How well do first-principles methods describe Ba2CaWO6 (I4/m)?

Lattice constant c. Calculations give 8.528 Å with GGA-PBE, 8.359 Å with DFT-LDA, 8.428 Å with GGA-PBEsol and 8.464 Å with r²SCAN. Experiment gives 8.402 Å (diffraction), 8.397 Å (diffraction) and 8.393 Å (powder X-ray diffraction).

Volume. Calculations give 14.7 Å³/atom with vdW-DF-C09, 15.18 Å³/atom with GGA-PBE, 16.01 Å³/atom with vdW-DF2, 14.78 Å³/atom with HSE, 14.79 Å³/atom with SCAN, 14.19 Å³/atom with DFT-LDA, 14.66 Å³/atom with r2SCAN+rVV10, 14.75 Å³/atom with r2SCANh, 14.3 Å³/atom with PET-OMAD-S+D3(BJ) (machine-learned potential), 15.27 Å³/atom with MS-PBEl, 14.83 Å³/atom with r²SCAN, 14.6 Å³/atom with GGA-PBEsol, 14.63 Å³/atom with PET-OMAD-S (machine-learned potential) and 14.82 Å³/atom with PET-MAD-S 1.6 (machine-learned potential). Experiment gives 14.76 Å³/atom (diffraction) and 14.81 Å³/atom (diffraction).